Computed values

PtNi₂Si₃ (R3m, no. 160), neutral Si_Pt center, 24-atom cell, from the pure elements
functional: HSE
remark: doubtful: it includes the strain energy of another functional's geometry
formation energy: 0.55 eV

Sn₅Ge₈Si (Imm2, no. 44), Al_Ge center (site 6 of 8), 1 in 16
functional: r²SCAN
near-Fermi-level density of states (DOS, window half-width ≈ 0.4 eV): 0.122 states/eV per atom

CsTiO₆I (P312, no. 149), neutral Csᵢ center, 27-atom cell
functional: r²SCAN
calculated largest gap near EF: 2.336 eV
calculated energy gap between occupied and unoccupied states: 0.000 eV

TiNb₅Mo₄Co₂ (I4mm, no. 107)
functional: HSE
formation enthalpy: -0.01 eV atom⁻¹

W3GeSi5 (I4mm)
functional: r²SCAN
formation enthalpy: -0.23 eV atom⁻¹

zinc gallium selenide (ZnGa₂Se₄) (Fd-3m, no. 227)
functional: MACE-MPA-0+D3(BJ) (machine-learned potential)
bulk modulus: 77 GPa
observed: ZnGa2Se4 (defect stannite, I-42m): bulk modulus = 47 GPa (powder, 300 K, high-pressure X-ray diffraction)

Ta3Ni2 (I4/mmm), neutral Ta-on-Ni antisite, 25-atom cell
functional: r²SCAN
near-Fermi-level density of states (DOS, window half-width ≈ 0.4 eV): 0.809 states/eV per atom

palmierite-type Ba₃Nb₂O₈ (R-3m, no. 166), Rh_Nb center, 1 in 4
functional: SCAN+rVV10
calculated energy gap between occupied and unoccupied states: 1.258 eV

cotunnite-type zirconium oxide
functional: HSE
strong optical absorption onset E_onset at 10 μm⁻¹: 5.955 eV
reflectance (589 nm): 15.87 %
n(589 nm): 2.324
extinction coefficient at 589 nm: 0.000
n(193 nm): 3.270
extinction coefficient at 193 nm: 0.409
observed: ZrO2 (phase not stated): refractive index = 2.19 (average index)

Ti₅Ru₆As, (001) slab, about 13 Å thick (on the ordered crystal's own axes), with Mn for the outermost Ti
functional: GGA-PBEsol
average nearest-neighbor distance: 2.528 angstrom
vertical distance between the top and bottom atoms: 10.74 angstrom
distance from a substituted site to the nearest host atom in the film: 2.608 angstrom

HfN (P63/mmc), (10-10) surface, 8.1 Å film
functional: r²SCAN
average nearest-neighbor distance: 2.206 angstrom
film thickness t from the outermost nuclear positions: 6.791 angstrom
minimum interatomic distance: 2.170 angstrom

Pt₄S₅Te₃ (Pm, no. 6), 2D form, 1 layer
functional: rVV10
formation enthalpy: -0.31 eV atom⁻¹

RbBaBr₃ (Pmmn, no. 59)
functional: GGA-PBEsol
remark: without LO-TO splitting
highest phonon wavenumber at q = 0 (without LO–TO splitting): 135 cm⁻¹

CaNi₃Sb₂ (C2/m, no. 12), (100) surface plane, 21.3 Å film
functional: LDA
remark: doubtful: it includes the strain energy of another functional's geometry
surface formation energy: 1.30 J m⁻²

KMoPO₅Cl (P4/nmm, no. 129), Si_P center, 1 in 4
functional: HSE
remark: doubtful: the result may have an error that comes from the set-up or the analysis
largest atomic spin magnetic moment: 0.388 Bohr magnetons

Mg₂AgGeTe₄ (I-42m, no. 121), neutral Mgᵢ center, 32-atom cell, from the pure elements
functional: GGA-PBEsol
formation energy: -1.35 eV